Computed values

We ran HSE03 on TiAl2 (No. 65) and found that its density of states within about 0.2 eV of the Fermi level is 0.322 states/eV per atom.

When TaWRu4Ag2 (C2/m) is calculated with PBEsol, the density of states within about 0.2 eV of the Fermi level is 0.777 states/eV per atom, the shear modulus (Hill average) is 130.0 GPa, the Young's modulus (Hill average) is 336.2 GPa, the Poisson's ratio (Hill average) is 0.293, the longitudinal speed of sound in a polycrystal is 5.647 km/s and the transverse speed of sound in a polycrystal is 3.055 km/s.

When PtNi4Al5 (alloy, Pm-3m) is measured, the Young's modulus is 184 GPa (scanning acoustic microscopy and depth-sensing indentation). We ran PBEsol on PtNi4Al5 (P4/mmm) and found that its density of states within about 0.2 eV of the Fermi level is 0.408 states/eV per atom, its shear modulus (Hill average) is 58.66 GPa, its Young's modulus (Hill average) is 158.6 GPa, its elastic constant C11 is 200.9 GPa, its elastic constant C12 is 164.5 GPa and its elastic constant C13 is 163.8 GPa.

When Hf3NbC2N2 (No. 187) (at the lattice parameters of Hf3ZrC2N2) is calculated with r2SCAN+rVV10, the density of states within about 0.2 eV of the Fermi level is 0.233 states/eV per atom.

When PdGe (P213) (at 15 GPa) is calculated with PBEsol, the density of states within about 0.2 eV of the Fermi level is 0.304 states/eV per atom.

When Hf3ZrN (Pm-3m) is calculated with LDA, the density of states within about 0.2 eV of the Fermi level is 0.781 states/eV per atom, the shear modulus (Hill average) is 90.66 GPa, the Young's modulus (Hill average) is 230.4 GPa, the elastic constant C11 is 267.2 GPa, the elastic constant C12 is 117.5 GPa and the elastic constant C44 is 103.0 GPa.

We ran SG4 on Sc2AuIn (No. 123) and found that its density of states within about 0.2 eV of the Fermi level is 0.801 states/eV per atom.

When Y2ZrRh3 (P-3m1) is calculated with HSE06, the density of states within about 0.2 eV of the Fermi level is 0.540 states/eV per atom.

When Hf2VSe4Te2 (P3m1) is calculated with rVV10, the density of states within about 0.2 eV of the Fermi level is 0.420 states/eV per atom, the spin polarisation near the Fermi level is 61.20 %, the shear modulus (Hill average) is 18.55 GPa, the Young's modulus (Hill average) is 46.84 GPa, the elastic constant C11 is 82.97 GPa and the elastic constant C12 is 27.12 GPa.

We ran LDA on CoB (Pnma) (-1.6% biaxial strain in the (001) plane) and found that its density of states within about 0.2 eV of the Fermi level is 0.187 states/eV per atom.

We ran PBEsol on AlB2-type HfB2 (No. 191) (under uniaxial strain of +1.5% in the [11-20] direction) and found that its density of states within about 0.2 eV of the Fermi level is 0.097 states/eV per atom, its energy relative to the unstrained cell is 3.875 meV/atom and its uniaxial stress, positive in tension is 8.482 GPa.

We ran TM on Sc2InN (R-3m) and found that its density of states within about 0.2 eV of the Fermi level is 0.507 states/eV per atom and its mean Fermi velocity is 4.644 10⁵ m/s.